First-principles data

| Formula | Symmetry | System | Theory | Remark | Result | expt. |
|---|---|---|---|---|---|---|
| Sn<sub>6</sub>SSe<sub>2</sub>Te<sub>3</sub> | No. 12 | -1% biaxial strain in the (001) plane | GGA-PBEsol | - | lattice constant a 7.388 Å; lattice constant b 12.80 Å; lattice constant c 7.486 Å; density 6.385 g/cm³; mean distance to the nearest neighbour 2.965 Å; shortest distance from Se to its first shell of neighbours 2.968 Å | - |
| bismuth orthotantalate (BiTaO<sub>4</sub>) | No. 141 | - | PW91 | - | computed smallest direct gap 3.438 eV | BiTaO4 (P-1): band gap = 3.06 eV (powder, UV-vis diffuse reflectance) |
| In8TeS3Se4 | P3m1 | +2% uniaxial strain along [1-100], other dimensions held | r2SCAN+D3(BJ) | - | mean distance to the nearest neighbour 2.633 Å; shortest distance from Se to its first shell of neighbours 2.647 Å; longest distance from Se to its first shell of neighbours 2.658 Å | - |
| pyrophanite (manganese metatitanate) | No. 148 | - | PET-OMat-S (machine-learned potential) | - | volume 11.3 Å³/atom | volume = 10.89 Å³/atom (diffraction) |
| TiPbS2Se2 | P3m1 | - | LDA | - | density of states within about 0.2 eV of the Fermi level 0.330 states/eV per atom | - |
| orthorhombic Fe4Mn3YO12 | Immm | - | r²SCAN | - | magnetic moment 0.20 μB/atom | - |
| gold (Au) | - | - | r²SCAN | - | density of states within about 0.2 eV of the Fermi level 0.273 states/eV per atom; mean Fermi velocity 14.22 10⁵ m/s | - |
| SrMnO3 | I4/mcm | - | SCAN | - | magnetic moment 0.00 μB/atom | - |
| tetragonal lead(II) titanate | No. 99 | +1.5% biaxial strain in the (001) plane, other dimensions held | GGA-PBEsol | - | mean distance to the nearest neighbour 2.004 Å; shortest distance from O to its first shell of neighbours 1.763 Å; longest distance from O to its first shell of neighbours 1.998 Å | - |
| Ga<sub>2</sub>CO | No. 156 | - | SevenNet-l3i5 (machine-learned potential) | - | shear modulus (Hill average) 53.53 GPa; Young's modulus (Hill average) 141.7 GPa; elastic constant C11 240.1 GPa; elastic constant C12 136.2 GPa; elastic constant C13 79.74 GPa; elastic constant C33 171.8 GPa | - |
| PbMg2Se3 | P-3m1 | - | GGA-PBE | - | lowest optical phonon at the zone centre (negative if imaginary) 55.29 cm⁻¹ | - |
| magnesium titanium tin oxide (Mg<sub>2</sub>TiSnO<sub>6</sub>) | No. 146 | -3.6% biaxial strain in the (10-10) plane, other dimensions held | rigid-ion Morse (force field) | - | energy relative to the unstrained cell 35.58 meV/atom; mean in-plane stress, positive in tension -15.73 GPa | - |
| rock-salt YN | Fm-3m | - | rev-vdW-DF2 | - | bulk modulus 167 GPa | - |
| GeSb2Te4 | - | sheet | r²SCAN | - | electron affinity 4.18 eV | - |
| Na<sub>4</sub>TiP<sub>2</sub>O<sub>9</sub> | No. 67 | - | r²SCAN | - | volume 12.9 Å³/atom | - |
| barium niobium silver antimonide (BaNbAg<sub>2</sub>Sb<sub>4</sub>) | No. 99 | on the lattice of BaZrAg2Sb4 | LDA | - | computed band gap 0.00 eV | - |
| Ba2ZrSnO6 | Fm-3m | - | r²SCAN | - | computed band gap 4.79 eV | BaZr0.5Sn0.5O3 (alloy, Pm-3m): band gap = 4.2 eV (UV-vis diffuse reflectance at room temperature) |
| CdZnSn2O6 | R3 | - | HSE06@PBE | - | computed band gap 2.64 eV | - |
| RuAg intermetallic | No. 187 | - | r²SCAN | doubtful | magnetic moment 0.73 μB/atom | - |
| titanium monosilicide (TiSi) | No. 65 | -1.6% biaxial strain in the (010) plane | AM05 | - | density of states within about 0.2 eV of the Fermi level 0.563 states/eV per atom; energy relative to the unstrained cell 6.416 meV/atom; mean in-plane stress, positive in tension -4.124 GPa | - |
| Sr<sub>2</sub>MgB<sub>2</sub>O<sub>6</sub> | No. 12 | - | SevenNet-l3i5 (machine-learned potential) | - | formation energy -2.81 eV/atom | - |
| Mg<sub>3</sub>Hg<sub>4</sub>S<sub>2</sub>Se<sub>5</sub> | No. 160 | - | GGA-PBE | - | formation energy -0.64 eV/atom | - |
| niobium(III) nitride (NbN) | No. 225 | - | revPBE | - | volume 10.9 Å³/atom | volume = 10.57 Å³/atom (diffraction) |
| RbAu<sub>5</sub> intermetallic | No. 191 | +1.8% shear strain between [1-100] and [11-20] | vdW-DF-cx | - | density of states within about 0.2 eV of the Fermi level 0.211 states/eV per atom | - |